| Crystal | Symmetry | Method | Result | experiment |
|---|---|---|---|---|
| (NO$_{2}$F)$_{2}$(ClF) | Pm | the Bethe-Salpeter equation (on r2SCAN's bands) | binding energy of the lowest singlet exciton by the Bethe-Salpeter equation 5.738 eV; height of the first bright exciton above the lowest singlet 3286 meV; total oscillator strength of the first bright exciton 0.13 per nm³; best-polarised oscillator strength of the first bright exciton 0.4 per nm³; height of the lowest singlet exciton above the lowest triplet 1199.5 meV | - |
| ZnCN2 | P42/mmc | r2SCAN | volume 12.9 Å³/atom | ZnCN2 (I-42d): volume 13.16 Å³/atom (293 K, diffraction) |
| Rb$_{2}$LiCl$_{3}$ | P4/nmm | r2SCAN+rVV10 | volume 27.4 Å³/atom | - |
| Hf$_{2}$TaO$_{2}$N$_{3}$ | Cmcm | r2SCAN with independent particles and HSE06's gap, at long wavelengths | long-wave birefringence by independent particles 0.358; long-wave refractive index by independent particles 2.43 | - |